Simulation summary

hybrid DFT (HSE06) run on tetragonal Na2ZnSnS4 (space group I-4, no. 82) finished: calculated band gap = 3.13 eV [measured: band gap = 3.1 eV (tetragonal)]
hybrid DFT (HSE06) run on tetragonal TiSn2O6 (space group P-421m, no. 113) finished: calculated band gap = 3.70 eV
DFT (r2SCAN) run on orthorhombic Zr3NiGe2 (space group Pnma, no. 62) finished: calculated band gap = 0.00 eV
hybrid DFT (HSE06) run on tetragonal Bi7Ga16MoS32 (space group I4, no. 79) finished: calculated band gap = 2.51 eV
hybrid DFT (HSE06) run on orthorhombic Cs3KEu4Mo8O32 (space group F222, no. 22) finished: calculated band gap = 3.12 eV
DFT (r2SCAN) run on LaNiSi (space group I41md), no spin finished: calculated band gap = 0.00 eV [measured: LaNiSi (I41md): band gap = 0 eV (a metal, no gap)]
DFT (r2SCAN) run on triclinic Sr24FeIr7O48 (space group P-1, no. 2) finished: calculated band gap = 0.00 eV
hybrid DFT (HSE06) run on monoclinic CaNb2O6 (space group P21/c, no. 14) finished: calculated band gap = 4.74 eV
hybrid DFT (HSE06) run on orthorhombic TiGeO4 (space group Cmmm, no. 65) finished: calculated band gap = 2.90 eV
G0W0 with spin-orbit coupling run on chalcopyrite ZnSnAs2 finished: calculated band gap = 0.50 eV [measured: band gap = 0.73 eV (chalcopyrite, 300 K)]
hybrid DFT (HSE06) run on InSiS3 (space group R-3) finished: calculated band gap = 2.26 eV
DFT (r2SCAN) run on YAu4Si2 (space group Cmmm) finished: calculated band gap = 0.00 eV